Calculated properties

## trigonal indium monosulfide (space group No. 164)
PET-OMAD-S+D3(BJ) (machine-learned potential) results
volume: 24.2 Å³ per atom
experiment: InS (Pnnm): volume = 23.29 Å³/atom (diffraction)

## triclinic C12H8N2S4 (space group No. 2)
mBEEF results
remark: doubtful: it includes the strain energy of another functional's geometry
energy of formation: 0.05 eV per atom